Calculated properties

1. SrScB4C4 (P4/m), -1% uniaxial strain along [110]: PBE theoretical VBM–CBM gap 0.00 eV
2. CuAu-ordered Ga2PAs (P-4m2), (001) in-plane biaxial strain of -0.8%: HSE06@PBE theoretical VBM–CBM gap 1.64 eV [experiment: unstrained Ga2PAs (alloy, F-43m): band gap 2.0 eV (300 K)]
3. trigonal LiHgB2C2 (P-3m1): LDA density of states within about 0.2 eV of the Fermi energy 0.238 states/eV per atom
4. tetragonal K2Ag2SeTe (P4mm), +1.6% strain applied along the [001] axis: PET-OMat-S+D3(BJ) (machine-learned potential) volume per atom 27.3 Å³ per atom
5. tetragonal lithium zinc antimonide (P4/nmm): r2SCAN enthalpy of formation -0.40 eV/atom
6. orthorhombic WMoSe6 (Amm2): r2SCAN+rVV10 density of states within about 0.2 eV of the Fermi energy 0.457 states/eV per atom
7. W2Mo (P-3m1): SCAN density of states within about 0.2 eV of the Fermi energy 0.446 states/eV per atom, Fermi velocity averaged over the Fermi surface 8.489 10⁵ m/s
8. PTeAsSe2, sheet, +3% uniaxial strain in its plane, at right angles to a shortest lattice vector: revPBE+D3(BJ) vacuum work function 4.53 eV
9. trigonal MgCdZnO3 (P3m1), (0001) in-plane biaxial strain of -3%: PBEsol strain along the (0001) plane normal 2.277 %
10. CsCl-type LaHg: PBE density of states within about 0.2 eV of the Fermi energy 1.394 states/eV per atom, Fermi velocity averaged over the Fermi surface 3.478 10⁵ m/s
11. LiCaP (P-62m): r2SCAN+rVV10 (remark: doubtful: it includes the strain energy of another functional's geometry) enthalpy of formation -1.18 eV/atom
12. 2H-tungsten(IV) selenide, -0.8% strain applied along the [1-100] axis: GFN1-xTB (tight binding) (remark: without LO-TO splitting) highest phonon wavenumber at q = 0 (without LO–TO splitting) 312 1/cm [experiment: unstrained WSe2 (P63/mmc): highest zone-centre phonon 310 cm⁻¹ (resonant Raman scattering)]
13. rock-salt columbium carbide: PBE enthalpy of formation -0.64 eV/atom [experiment: formation enthalpy -33.6 kcal/mol (cubic)]
14. tetragonal zirconium titanate (P-4m2), at 2.5 gigapascals: GW (G0W0 from PBE) theoretical direct gap Eg,dir 3.965 eV [experiment: ZrTiO4 (alloy, Pbcn) at ambient pressure: band gap 3.65 eV (diffuse reflectance at room temperature)]
15. WTiO4 (Cmmm): PBE+rVV10L density of states within about 0.2 eV of the Fermi energy 0.603 states/eV per atom
16. monoclinic CaCd2ZnO4 (Pm), strained +3.6% in shear between [010] and [001]: HSE06@PBE theoretical VBM–CBM gap 2.00 eV